Computed values

Calculations on the Ru-Co-Ni compound Ru5Co4Ni (P4/mmm, No. 123) (lattice parameters set to Fe5Co4Ni values) with PBEsol yield a calculated band-gap energy of 0.0 eV. With PBE, we obtain for TiNbB2 (P4/mmm) (on the lattice of TiNbC2) a B0 of 302 GPa. Calculations on BiSbSTe2 (R3m) with optB88-vdW yield a lowest Γ-point phonon frequency excluding acoustic modes (imaginary reported as negative) of 39.01 cm⁻¹. Calculations on Hg2TeS (R-3m, No. 166) with PBE yield a DOS at EF of 0.542 states/eV per atom and an avg. Fermi velocity vF of 7.521 10⁵ m/s. With PBE, we obtain for the calcium zirconium arsenide CaZrAs2 (R-3m, No. 166) a cell volume per atom of 23 Å^3/atom. Calculations on gamma-indium monoselenide with r²SCAN+D3(BJ) (remark: doubtful: it includes the strain energy of another functional's geometry) yield a formation energy per atom of -0.7 eV/atom. Experimentally, it has a formation enthalpy of -118 kJ/mol (rhombohedral, 298 K). With PBE, we obtain for scheelite hafnium germanate a mass per unit volume of 8.175 g/cm^3, a nearest-neighbor distance averaged over all atoms of 1.862 angstrom and a unit cell dimension a of 4.910 angstrom. As measured, it has a = 4.85, c = 10.5 Å (scheelite). With PBE, we obtain for the barium strontium hafnium oxide BaSrHf2O6 (P4/mmm, No. 123) (remark: doubtful) a hole effective mass mh* harmonically averaged over directions of 1.229 mₑ. With LDA, we obtain for calcium digermanide (P6/mmm, No. 191) (remark: doubtful: it includes the strain energy of another functional's geometry) a formation energy per atom of -0.4 eV/atom. Calculations on CdI2-type magnesium bromide with PBE+D3(BJ) yield a lowest Γ-point phonon frequency excluding acoustic modes (imaginary reported as negative) of 93.99 cm⁻¹ and a mean clamped-ion dielectric constant of 3.449. Calculations on GeSiC2 (P63mc) (on the lattice of SnSiC2) with PET-MAD-S 1.6 (machine-learned potential) yield a GH of 133.3 GPa, a VRH-averaged elastic modulus E of 273.1 GPa, a C11 of 286.5 GPa, a C12 of 14.04 GPa, a C13 of -7.50 GPa and a C33 of 290.2 GPa. Calculations on Al4NPAs2 (R3m) with LDA (remark: doubtful: it includes the strain energy of another functional's geometry) yield a formation energy per atom of -0.5 eV/atom. Calculations on beta-quartz silica (ε = +2.4% along [1-100], all other strain components zero) with PET-OMat-S (machine-learned potential) yield a strain energy per atom of 4.953 meV per atom and a uniaxial stress (tension positive) of 4.711 GPa. Calculations on the magnesium zinc oxide Mg2ZnO3 (C2/m, No. 12) with PBE yield a cell volume per atom of 10 Å^3/atom. With r²SCAN, we obtain for tetragonal gamma-lithium aluminate a calculated band-gap energy of 5.4 eV. With RPBE, we obtain for Co (Fm-3m) an average DOS within approximately ±0.2 eV of the Fermi level of 1.178 states/eV per atom, an avg. Fermi velocity vF of 3.839 10⁵ m/s, a spin polarization ratio near the Fermi energy of -76.20 % and a largest local magnetic moment (spin contribution) of 1.692 μB. Experiment gives Co (cubic close-packed (fcc), nanocrystalline, Fm-3m) an ordered moment of 1.8 μB (film, 21.6 nm, for Co, 300 K, SQUID magnetometry). With LAK, we obtain for the silver copper gallium antimonide Ag3Cu3GaSb (R3m, No. 160) an average DOS within approximately ±0.2 eV of the Fermi level of 0.248 states/eV per atom. With GFN1-xTB (tight binding), we obtain for w-boron nitride (remark: without LO-TO splitting) an ω_max(Γ) of 1034 cm⁻¹. As measured, BN (hexagonal, AA' stacking, P63/mmc) has a highest zone-centre phonon of 1366 cm⁻¹ (Raman spectroscopy). Calculations on GaAl2B3N6 (Cm, No. 8) (uniaxial [010] strain of +1.5%) with SevenNet-l3i5+D3(BJ) (machine-learned potential) yield a strain energy per atom of 2.832 meV per atom and a uniaxial stress (tension positive) of 6.699 GPa. Calculations on the copper barium hydride CuBaH3 (Pm-3m, No. 221) with PBEsol yield a cell volume per atom of 12 Å^3/atom. With r²SCAN+D3(BJ), we obtain for metatelluric acid (P212121, No. 19) (-2.25% biaxial strain parallel to (001), zero out-of-plane strain) (remark: doubtful) a hole effective mass mh* harmonically averaged over directions of 4.976 mₑ. With PBE+D3(BJ), we obtain for Al2AsSb (P-4m2, No. 115) (remark: without LO-TO splitting) an ω_max(Γ) of 359 cm⁻¹. Calculations on the gadolinium ytterbium aluminum oxide GdYbAl2O6 (P-3m1, No. 164) with MACE-MPA-0+D3(BJ) (machine-learned potential) yield a cell volume per atom of 12 Å^3/atom. With PBE, we obtain for the Na-Ag compound NaAg2 (Fd-3m, No. 227) an average DOS within approximately ±0.2 eV of the Fermi level of 0.291 states/eV per atom. Calculations on the silver copper tin antimonide Ag3Cu3SnSb (Pmm2, No. 25) (-1% (001) biaxial strain) with PET-OMAD-S (machine-learned potential) yield a strain energy per atom of 1.465 meV per atom and a half-trace of the in-plane stress tensor (compression negative) of -1.362 GPa. With PBE, we obtain for Ba2ZnAsBi (Ima2) (+0.8% uniaxial strain along [100]) a strain energy per atom of 0.358 meV per atom and a uniaxial stress (tension positive) of 0.448 GPa. Calculations on Ta5TiC2N4 (Cm, No. 8) with PET-OMat-S (machine-learned potential) yield a lowest Γ-point phonon frequency excluding acoustic modes (imaginary reported as negative) of 144.0 cm⁻¹. Calculations on SnPtS2Se2 (Pm, No. 6) (P = 4 GPa) with PBE+D3(BJ) yield a cell volume per atom of 20 Å^3/atom. Calculations on the palladium nickel silicide PdNiSi (P63/mmc, No. 194) with rSCAN (remark: doubtful: it includes the strain energy of another functional's geometry) yield a formation energy per atom of -0.4 eV/atom. With PBE, we obtain for B1 lithium chloride (uniaxial [001] strain of -0.8%) a calculated band-gap energy of 6.3 eV. Measurements on unstrained LiCl (Fm-3m) find a band gap of 9.4 eV. With MACE-MPA-0 (machine-learned potential), we obtain for InLiO (P4/mmm) a B0 of 72 GPa. Calculations on TiNbCAl (R3m, No. 160) with PET-MAD-S 1.6 (machine-learned potential) yield a B0 of 153 GPa. Experimentally, TiNbCAl (alloy, P63/mmc) has a bulk modulus of 183 GPa (synchrotron XRD in diamond anvil cell).